Calculated properties

Q: What does DFT-LDA give for Li<sub>2</sub>SeO<sub>3</sub> (Cc)?
A: The volume is 10.8 Å³ per atom.

Task: estimate the PBE+U result for MgEu<sub>4</sub>Tl (Fmmm).
Answer: largest spin moment on one atom 6.850 μB

Task: estimate the SCAN result for Hf<sub>2</sub>ZrC<sub>2</sub>N (P3m1) (+1.2% isotropic strain within the (0001) plane).
Answer: calculated band gap 0.00 eV

Task: estimate the HSE03 result for VAsBr (Cmmm) (at a pressure of 2 GPa).
Answer: calculated band gap 0.00 eV

In experiments on unstrained SiC (3C, F-43m), the hole mass is 0.45 m_e.
Q: What does GFN1-xTB (tight binding) give for zincblende carborundum (+1% isotropic strain within the (001) plane)?
A: The hole mass (harmonic mean over directions) is 0.868 m_e, the energy relative to the unstrained cell is 2.432 meV/atom and the mean in-plane stress, positive in tension is 3.416 GPa.

Q: What does DFT (PBEsol) give for MgGeN<sub>2</sub> (magnesium germanium nitride) (R-3m) (-1% isotropic strain within the (0001) plane) (remark: without LO-TO splitting)?
A: The top optical phonon is 685 cm⁻¹.

Task: estimate the HSE06@PBE result for zincblende hafnium monocarbide (+1.5% uniaxial strain parallel to [001]).
Answer: calculated smallest direct gap 0.984 eV

Task: estimate the RPBE result for Fe2CoPt (P4mm).
Answer: net moment 1.90 μB per atom

Task: estimate the rigid-ion Morse (force field) result for MgZnO<sub>2</sub> (P3m1) (+1% isotropic strain within the (11-20) plane).
Answer: lowest optical phonon at the zone centre (negative if imaginary) 130.1 cm⁻¹

Q: What does PBE+U give for SbCoO<sub>3</sub> (R3)?
A: The volume is 12.2 Å³ per atom.

Q: What does DFT (r2SCAN) give for CsCl-type tin antimonide (Pm-3m)?
A: The density of states within about 0.2 eV of the Fermi level is 0.562 states/eV per atom and the mean Fermi velocity is 13.18 10⁵ m/s.

Measurements on KI (Fm-3m) find a highest zone-centre phonon of 101 cm⁻¹ (film, far-infrared transmission).
Q: What does DFT (PBE) give for KI (potassium iodide) (Pm-3m) (remark: without LO-TO splitting)?
A: The top optical phonon is 64 cm⁻¹.